Cs2MoS4 (Pnma): theory against experiment

### Volume
| source | value | notes |
|---|---|---|
| measured | 33.24 Å³/atom | diffraction |
| r2SCAN+rVV10 | 32.71 Å³/atom | calculated |
| DFT (r2SCAN) | 34.32 Å³/atom | calculated |